{"formula": "orthorhombic ordered CdBr0.5Cl1.5", "sg": "Fmm2", "xc": "PBE+D3(BJ)", "calculated bandgap [eV]": 2.70}
{"formula": "rhombohedral ordered In0.5Al1.5O3", "sg": "R3", "xc": "PBE0@PBE", "calculated bandgap [eV]": 5.92}
{"formula": "monoclinic ordered In0.5Al0.25Ga0.25P", "sg": "Cm", "case": "(010) slab, t_film = 6.1 Å", "observed": "bulk In0.5Al0.25Ga0.25P (alloy, F-43m): band gap = 2.25 eV (disordered alloy, at direct-indirect crossover composition)", "xc": "PBE0@PBE", "calculated bandgap [eV]": 1.95}
{"formula": "monoclinic barium diselenide", "sg": "C2/c", "case": "(010) slab, t_film = 4.8 Å", "xc": "LDA", "calculated bandgap [eV]": 1.29}
{"formula": "rhombohedral cadmium chloride", "sg": "R-3m", "case": "2D sheet, 2 layers thick", "observed": "bulk CdCl2 (R-3m): band gap = 6.4 eV (single crystal, near-normal-incidence reflectance)", "xc": "HSE06", "calculated bandgap [eV]": 5.22}
{"formula": "rhombohedral GeBi2Te4", "sg": "R3m", "case": "2D sheet, 1 layer thick", "observed": "bulk GeBi2Te4 (R-3m): band gap = 0.2 eV", "xc": "rVV10", "calculated bandgap [eV]": 0.29}
{"formula": "wurtzite gallium phosphide", "case": "(10-10) slab, t_film = 6.6 Å", "observed": "GaP (P63mc): band gap = 2.19 eV (nanostructure, film, 10 K, photoluminescence excitation)", "xc": "GGA-PBEsol", "calculated bandgap [eV]": 1.40}
{"formula": "orthorhombic ordered InSe0.75S0.25", "sg": "Pmn2_1", "case": "2D sheet, 1 layer thick", "xc": "HSE06@PBE", "calculated bandgap [eV]": 2.40}
{"formula": "magnesium metagermanate", "case": "(100) thin film, slab thickness of about 11 Å, indexed in the ordered cell, O atoms nearest the surface replaced with Se", "xc": "GGA-PBEsol", "calculated bandgap [eV]": 0.00}
{"formula": "stibnite Sb2S3", "sg": "Pnma", "case": "sheet, 1 layer", "observed": "bulk Sb2S3 (Pnma): band gap = 1.78 eV (direct)", "xc": "r2SCAN+rVV10", "calculated bandgap [eV]": 1.54}
{"formula": "cubic ordered PbSe0.25S0.75", "sg": "Pm-3m", "xc": "GGA-PBE", "calculated bandgap [eV]": 0.51}
{"formula": "orthorhombic ordered Si0.375Ge0.625", "sg": "Amm2", "xc": "HSE03", "calculated bandgap [eV]": 0.63}
{"formula": "monoclinic TiGeSi", "sg": "C2/c", "xc": "GGA-PBEsol", "calculated bandgap [eV]": 0.00}
{"formula": "monoclinic TaMoO4", "sg": "Pm", "xc": "rev-vdW-DF2", "calculated bandgap [eV]": 0.00}
{"formula": "wurtzite GaN", "sg": "P63mc", "observed": "band gap = 3.4 eV (2H)", "xc": "LDA", "calculated bandgap [eV]": 2.16}
{"formula": "HfZr2SnSe8", "sg": "C2/m", "case": "sheet, 1 layer", "xc": "LDA", "remark": "doubtful: the gap is so narrow that the bands may be crossed or inverted", "calculated bandgap [eV]": 0.03}
{"formula": "tetragonal iron selenide", "sg": "P4/nmm", "xc": "vdW-DF-C09", "remark": "doubtful", "calculated bandgap [eV]": 0.00}
{"formula": "orthorhombic RuGeO4", "sg": "Cmmm", "case": "(010) slab, t_film = 6.3 Å", "xc": "GGA-PBEsol", "calculated bandgap [eV]": 0.00}
{"formula": "monoclinic ordered Sc0.25In0.25Al0.25Ga0.25N", "sg": "Pm", "xc": "GW (G₀W₀@PBE)", "calculated bandgap [eV]": 2.81}
{"formula": "trigonal ordered In0.5Ga0.5S0.25Se0.75", "sg": "P3m1", "xc": "HSE06@PBE", "calculated bandgap [eV]": 1.35}
{"formula": "tetragonal ordered Sn0.5Ge0.5O2", "sg": "P-42_1m", "xc": "HSE06@PBE", "calculated bandgap [eV]": 2.80}
{"formula": "trigonal MoSeTe", "sg": "P-3m1", "xc": "PBE0@PBE", "calculated bandgap [eV]": 1.39}
{"formula": "rock-salt cadmium sulfide", "sg": "Fm-3m", "observed": "CdS (phase not stated): band gap = 2.42 eV (direct, bulk)", "xc": "WC", "remark": "doubtful: the gap is so narrow that the bands may be crossed or inverted", "calculated bandgap [eV]": 0.11}
{"formula": "monoclinic HfO2", "sg": "P21/c", "case": "(001) surface, 10.3 Å film", "observed": "bulk HfO2 (P21/c): band gap = 5.9 eV", "xc": "HSE06@PBE", "calculated bandgap [eV]": 5.56}